Computed values

1. UV2Al20 (Fd-3m): DFT (r2SCAN) cell volume per atom 16.1 Å3/atom
2. ordered Zr1.5Ti0.5Cu (P4mm): DFT (r2SCAN) cell volume per atom 18.2 Å3/atom
3. CaAgF5 (P-1): DFT (r2SCAN) cell volume per atom 16.2 Å3/atom
4. Lu4MnS7 (C2/m): DFT (r2SCAN) cell volume per atom 21.1 Å3/atom
5. Zr4ZnO2 (Cmcm): DFT (r2SCAN) cell volume per atom 15.5 Å3/atom
6. La2Pd5Cu5 (Cmmm): DFT (r2SCAN) cell volume per atom 16.9 Å3/atom
7. zircon-type lutetium vanadate: hybrid DFT (HSE06) cell volume per atom 12.8 Å3/atom [experimental value: volume 12.80 Å³/atom (298 K, diffraction)]
8. Pd8TlTe2 (C2/m): DFT (r2SCAN) cell volume per atom 17.3 Å3/atom
9. LaPt5 (P6/mmm): DFT (r2SCAN) cell volume per atom 18.7 Å3/atom [experimental value: volume 18.42 Å³/atom (diffraction)]
10. Rb3GeS3 (C2/m): DFT (r2SCAN) cell volume per atom 31.5 Å3/atom
11. SrCaCrNbO6 (Pc): DFT-PBEsol cell volume per atom 11.6 Å3/atom
12. BaGaAlS4 (P4/nbm): r2SCAN+rVV10 cell volume per atom 25.4 Å3/atom
13. Ni7Si (Fm-3m): DFT-PBEsol cell volume per atom 10.4 Å3/atom
14. CdV2O6 (C2/m): hybrid DFT (HSE06) cell volume per atom 14.4 Å3/atom [experimental value: volume 12.01 Å³/atom (diffraction)]
15. Fe5AlSi4 (R-3m): DFT (r2SCAN) cell volume per atom 10.3 Å3/atom
16. V7Si (I4/mmm): DFT (r2SCAN) cell volume per atom 13.1 Å3/atom
17. calcium wolframate (P2/c): r2SCAN+U cell volume per atom 12.8 Å3/atom [experimental value: CaWO4 (I41/a): volume 13.03 Å³/atom (diffraction)]
18. MoAl5 (P6322): DFT (r2SCAN) cell volume per atom 15.1 Å3/atom [experimental value: volume 15.43 Å³/atom (diffraction)]
19. Ca2Rh3Ge5 (Ibam): DFT (r2SCAN) cell volume per atom 17.9 Å3/atom
20. Ag16In15OsTe24Se8 (P1): r2SCAN+rVV10 cell volume per atom 31.6 Å3/atom
21. K6MnTe4 (P6_3mc): r2SCAN+rVV10 cell volume per atom 38.8 Å3/atom [experimental value: volume 39.30 Å³/atom (diffraction)]
22. Mn3FeGe2 (Ibam), spin-restricted: r2SCAN+rVV10 cell volume per atom 11.9 Å3/atom
23. double perovskite Sr2DyTaO6: DFT (r2SCAN) cell volume per atom 14.1 Å3/atom
24. LaCdO (P4/nmm): DFT (r2SCAN) cell volume per atom 23.4 Å3/atom